{"compound": "Ag2CuSnSe4", "space_group": "I-4", "system": "Ag_i^{×}, supercell size: 32 atoms", "method": "GAM", "density of states within about 0.4 eV of the Fermi energy [states/eV per atom]": 0.504}
{"compound": "φ-AgIn2", "space_group": "I4/mcm", "method": "PET-OMat-S (machine-learned potential)", "volume per atom [Å3/atom]": 23, "expt.": "volume 22.17 Å³/atom (diffraction)"}
{"compound": "InSn2Br5", "space_group": "Fmmm", "system": "Pb_In, 1 out of 4", "method": "r2SCAN meta-GGA", "remark": "doubtful: the moment doesn't fit the electron count, so bands are partly filled on this k-mesh", "net μ_spin per cell [μB]": 0.786, "maximum local spin moment [μB]": 0.074}
{"compound": "PtZn7", "space_group": "Fm-3m", "method": "r2SCAN meta-GGA", "formation energy [eV/atom]": -0.2}
{"compound": "MgGa2Se2Te2", "space_group": "P1", "method": "HSE06 hybrid DFT", "calculated widest DOS gap near the Fermi level EF [eV]": 2.420, "calculated electronic gap between occupied and empty levels [eV]": 2.420}
{"compound": "LiAuS2", "space_group": "C2/m", "system": "(110) face, d_slab = 12.6 Å", "method": "HSEsol", "calculated band gap [eV]": 1.5}
{"compound": "CaZn2", "space_group": "P6_3/mmc", "system": "V_Zn^{×} (12-fold site), Zn-rich case, periodic cell with 36 atoms", "method": "HSE06 hybrid DFT", "remark": "doubtful: it includes the strain energy of another functional's geometry", "formation enthalpy [eV]": 1.1}
{"compound": "Hf2Te", "space_group": "C2/m", "system": "(100) face, d_slab = 22.6 Å", "method": "PET-OMAD-S (machine-learned potential)", "surface energy per unit area [J/m²]": 0.8}
{"compound": "Cu2CrGaO4", "space_group": "C2/m", "system": "Ni_Cu, 1 out of 8", "method": "r2SCAN+rVV10", "calculated electronic gap between occupied and empty levels [eV]": 0.165}
{"compound": "Sc2TiGa9", "space_group": "P4/mmm", "system": "neutral Sc interstitial, 24-atom cell", "method": "HSE06 hybrid DFT", "density of states within about 0.4 eV of the Fermi energy [states/eV per atom]": 0.324}
{"compound": "Na2Li2IrO4", "space_group": "C2/m", "method": "DFT (PBEsol)", "Debye characteristic temperature from elastic data [K]": 411.2}
{"compound": "La2Pd4InAl", "space_group": "P-3m1", "method": "MS1", "density of states within about 0.2 eV of the Fermi energy [states/eV per atom]": 0.501}
{"compound": "CeIrGa3", "space_group": "Fmm2", "method": "r2SCAN meta-GGA", "volume per atom [Å3/atom]": 19}
{"compound": "Y6RuI10", "space_group": "P-1", "system": "O_i^{×}, supercell size: 34 atoms", "method": "HSE06 hybrid DFT", "largest displacement magnitude among host-lattice atoms [Å]": 0.453}
{"compound": "scheelite-type KReO4", "system": "V_Re^{×}, supercell size: 24 atoms", "method": "r2SCAN meta-GGA", "calculated widest DOS gap near the Fermi level EF [eV]": 1.762, "calculated electronic gap between occupied and empty levels [eV]": 0.395}
{"compound": "CsCaSbBr6", "space_group": "P312", "system": "(11-20) face, d_slab = 11.0 Å", "method": "HSE06 hybrid DFT", "average nearest-neighbour interatomic distance [Å]": 2.832, "separation of the film's two opposite outermost atomic planes [Å]": 10.40, "shortest interatomic distance [Å]": 2.604}
{"compound": "LaY2In3Se6", "space_group": "C2/m", "method": "DFT (PBEsol)", "polycrystalline shear modulus in the Voigt-Reuss-Hill approximation [GPa]": 22.92, "polycrystalline Young's modulus (Hill) [GPa]": 57.93, "mixing energy relative to YInSe2 and LaInSe2 in the R-3m structure [meV per atom]": 3.605, "νH": 0.264, "polycrystalline longitudinal elastic wave velocity vl [km/s]": 3.579, "transverse elastic wave velocity in the polycrystal [km/s]": 2.028}
{"compound": "L12 PdCu3", "space_group": "Pm-3m", "method": "optPBE-vdW", "density of states within about 0.4 eV of the Fermi energy [states/eV per atom]": 0.381}
{"compound": "TiVO4", "space_group": "Pmc2_1", "system": "(110) face, d_slab = 10.4 Å", "method": "BEEF-vdW", "EA [eV]": 5.4}
{"compound": "CaAsSe3", "space_group": "P1", "system": "Sr_Ca (next to 7 Se), 16.7% Sr doping", "method": "DFT-LDA", "calculated widest DOS gap near the Fermi level EF [eV]": 1.178, "calculated electronic gap between occupied and empty levels [eV]": 1.178}
{"compound": "ZrPd5As", "space_group": "P4/mmm", "system": "Ta substituting for Zr, 1 in 4", "method": "mBEEF", "remark": "doubtful: it includes the strain energy of another functional's geometry", "substitution energy E_sub [eV]": 2.0}
{"compound": "YCuS2", "space_group": "P2_12_12_1", "system": "(001) face, d_slab = 18.5 Å", "method": "r2SCAN+D3(BJ)-ATM", "surface energy per unit area [J/m²]": 0.8}
{"compound": "HfFe4Pd", "space_group": "F-43m", "system": "neutral Hf vacancy, 24-atom cell", "method": "HSE06 hybrid DFT", "density of states within about 0.4 eV of the Fermi energy [states/eV per atom]": 0.481, "electron spin polarization in an energy window around EF [%]": -49.42, "net μ_spin per cell [μB]": 43.03, "maximum local spin moment [μB]": 3.016}
{"compound": "α-Na2UO4", "system": "(100) face, d_slab = 5.7 Å", "method": "r2SCAN meta-GGA", "calculated minimum direct energy gap [eV]": 2.311}